DFT results

| Formula | Space group | Case | measured | Functional | Remark | Result |
|---|---|---|---|---|---|---|
| β-tin selenide | - | +1.5% (010) biaxial strain | unstrained SnSe (Fm-3m): volume 27.27 Å³/atom (diffraction) | DFT-LDA | - | V/N 26 A^3/atom |
| Al3In | I4/mmm | -2% biaxial strain in the (001) plane | - | GGA-PBEsol | doubtful | average v$_F$ 14.83 10⁵ m/s |
| orthorhombic Ge1 O8 Si1 Sn2 | No. 35 | - | - | DFT-LDA | - | formation energy per atom -2.2 eV/atom |
| monoclinic O8 Ti1 V2 W1 | No. 12 | +3% [100] uniaxial strain | - | GGA-PBEsol | - | magnetic moment 0.3 μB per atom |